First-principles data

SevenNet-l3i5 (machine-learned potential) gives wurtzite aluminium nitride (#186) a G_H of 114.8 GPa, a polycrystalline Young's modulus (Hill) of 288.7 GPa, an elastic stiffness constant C11 of 366.0 GPa, an elastic stiffness constant C12 of 139.6 GPa, an elastic stiffness constant C13 of 106.2 GPa and an elastic stiffness constant C33 of 347.6 GPa. In the lab, it shows a shear modulus of 130 GPa (polycrystal, ultrasonic), a Young's modulus of 320 GPa (ceramic, hot isostatically pressed), a C11 of 410 GPa, a C12 of 140 GPa, a C13 of 100 GPa (wurtzite, 300 K) and a C33 of 395 GPa (wurtzite).